Computed values

1. L12 ZrAl$_3$ (Pm$\bar{3}$m): PBE formation energy -0.46 eV per atom [expt.: ZrAl3 (I4/mmm): formation enthalpy -196 kJ/mol (Knudsen effusion)]
2. β-SrHfS$_3$: r²SCAN bulk modulus 79 GPa
3. Al4HfO8 (C2/m): HSE06 calculated least direct gap 5.57 eV, density 4.95 g/cm³, energy above competing phases 58 meV/atom
4. Ti$_2$Fe$_5$ (P6/mmm): r²SCAN formation energy -0.10 eV per atom
5. K$_2$H$_2$F$_3$(HF$_2$) (C2): HSE06 calculated least direct gap 8.86 eV
6. CrMn2As2 (C2/m): r²SCAN formation energy -0.33 eV per atom
7. LuScFe3Co (R3m): r²SCAN volume 15.0 Å³ per atom
8. SrNi$_3$Ge$_2$ (P6$_3$/mmc): r²SCAN volume 16.6 Å³ per atom
9. Fe$_2$O$_3$ (C2/c): HSE06 formation energy -1.73 eV per atom [expt.: Fe2O3 (R-3c): formation enthalpy -820 kJ/mol (heated to 1000 C)]
10. LaCo$_3$Ni$_2$ (P6/mmm), compare: mixture: LDA calculated band gap in LDA 0.00 eV
11. CaZn$_2$N$_2$ (I4/mmm): r²SCAN formation energy -0.24 eV per atom
12. MgV4O6 (C2/m): r2SCAN+rVV10 formation energy -2.62 eV per atom
13. Bi$_2$FeGaO$_6$ (C2/m): the learned potential PET-OMATPES, at its own relaxed structure and not DFT's volume in a learned potential, at its own relaxed structure 14.26 Å³ per atom, formation energy in a learned potential, at its own relaxed structures -1.529 eV per atom, energy above rivals in a learned potential, at its own relaxed structures 31 meV per atom
14. hexagonal antiperovskite Ba$_3$SbN (P6$_3$/mmc): r²SCAN calculated band gap 1.12 eV
15. Rb$_3$Ag$_2$F$_{11}$ (I4/mmm): r²SCAN formation energy -1.88 eV per atom
16. Ba$_2$Ag$_2$CoO$_2$Se$_2$ (I4/mmm): r2SCAN linear response magnon bandwidth by linear response 50 meV